Simulation summary

| Compound | Space group | Theory | Mean atomic volume [Å³ per atom] | experiment |
|---|---|---|---|---|
| L10 NiPt | #123 | MEAM (force field) | 13.0 | - |
| wurtzite cadmium telluride | #186 | DFT (PBEsol) | 34.2 | CdTe (F-43m): volume 34.01 Å³/atom (diffraction) |
| GaAl2P3 | #156 | DFT (PBE) | 20.9 | - |
| WMoSiN | #25 | SevenNet-0 (machine-learned potential) | 13.2 | - |